DFT results

Within LDA, ordered SrSe1.5S1.5 (P1) (remark: doubtful: it includes the strain energy of another functional's geometry) is found to have an E_form of -1.07 eV per atom.
Within r2SCAN, V2Rh3 (Immm) (pressure: 8 GPa) is found to have a density of states within about 0.2 eV of the Fermi energy of 0.940 states/eV per atom.
Within r2SCAN, ordered AlP0.6As0.4 (Imm2) is found to have a unit cell dimension a of 3.928 Å, a unit-cell parameter b of 19.63 Å, a c of 5.550 Å, a crystal density of 2.931 g/cm^3 and an avg. NN distance rNN of 2.387 Å.
BSH (P21/m) was studied in AFQMC, where its cohesive energy (E_coh) equals 4.088 eV per atom.
Within SevenNet-l3i5 (machine-learned potential), LiSi2As3 (Imm2) is found to have an incompressibility of 59 GPa.
Ga2AlPSb2 (P3m1) was studied in HSE06, where its volume per atom equals 26.1 A^3/atom.
Experimentally, unstrained Ca3SiO5 (R3m) has a volume of 13.10 Å³/atom (diffraction). rhombohedral alite (tricalcium silicate) (+1% strain applied along the [0001] axis) was studied in PET-MAD-S 1.6+D3(BJ) (machine-learned potential), where its volume per atom equals 13.5 A^3/atom.
Sn2HfS3Se3 (P3m1) was studied in r2SCAN+D3(BJ), where its crystal density equals 5.665 g/cm^3, its avg. NN distance rNN equals 2.612 Å, its unit cell dimension a equals 3.725 Å, its c equals 18.27 Å and its mean Hf-site bond distance (CN = 6) equals 2.612 Å.
Hg3SSe2 (I-4m2) was studied in PET-OMat-S (machine-learned potential), where its wavenumber of the lowest-lying optical phonon at the Brillouin zone centre (negative if imaginary) equals 22.67 cm⁻¹.
Within PBEsol, Mg2BeHgZn2Te6 (C2) is found to have an E_form of -0.47 eV per atom.
Within r2SCAN, ordered AlP0.5As0.25Sb0.25 (R3m) is found to have a calculated minimum direct band gap of 1.119 eV.
Ag3SeF (R3) (in the unit cell of Ag3SF) was studied in rev-vdW-DF2, where its calculated minimum direct band gap equals 0.828 eV.
Within LDA+U, L21 GdCu2In is found to have a density of states within about 0.2 eV of the Fermi energy of 0.334 states/eV per atom, an average Fermi velocity of 6.555 10⁵ m/s, a degree of spin polarisation around EF of -19.51 % and a largest local spin magnetic moment μ_spin of 7.078 μ_B.
Within PBEsol, CrB-type yttrium monosilicide is found to have a volume per atom of 21.1 A^3/atom.
TaWTi2S8 (P3m1) was studied in vdW-DF-cx (remark: doubtful: it includes the strain energy of another functional's geometry), where its E_form equals -1.38 eV per atom.
BaLaCuSe4 (I4mm) was studied in PBEsol, where its density of states within about 0.2 eV of the Fermi energy equals 0.259 states/eV per atom, its VRH shear modulus G equals 27.44 GPa, its E_VRH equals 72.23 GPa, its second-order elastic constant C11 equals 99.52 GPa, its second-order elastic constant C12 equals 56.69 GPa and its second-order elastic constant C13 equals 40.70 GPa.
Within PBEsol, NbVW (P4/nmm) is found to have an incompressibility of 224 GPa.
YPt2Ge2 (I4/mmm) was studied in r2SCAN+rVV10, where its volume per atom equals 18.3 A^3/atom.
Within HSE06, Ge7Si3 (R3m) is found to have an electron effective mass of 0.23 mₑ.
Ca2Rh3As (R-3m) (-0.5% isotropic strain within the (0001) plane) was studied in TPSS, where its calculated band gap equals 0.00 eV.
Within WC, dimanganese nitride (P63/mmc) (pressure: 2 GPa) is found to have a density of states within about 0.2 eV of the Fermi energy of 0.846 states/eV per atom.
Within r2SCAN, ordered Ba0.25Sr0.75HN (Imm2) is found to have a crystal density of 4.021 g/cm^3, an avg. NN distance rNN of 1.514 Å, a unit cell dimension a of 5.314 Å, a unit-cell parameter b of 11.16 Å, a c of 6.410 Å and an avg. distance from Sr to its 10 NNs of 2.780 Å.
Within r2SCAN, SrCu2Se2 (P-3m1) is found to have a volume per atom of 21.0 A^3/atom.
Within HSE06, K2ScInI4Br2 (P-1) (on the lattice of Rb2ScInI4Br2) is found to have a calculated minimum direct band gap of 3.014 eV.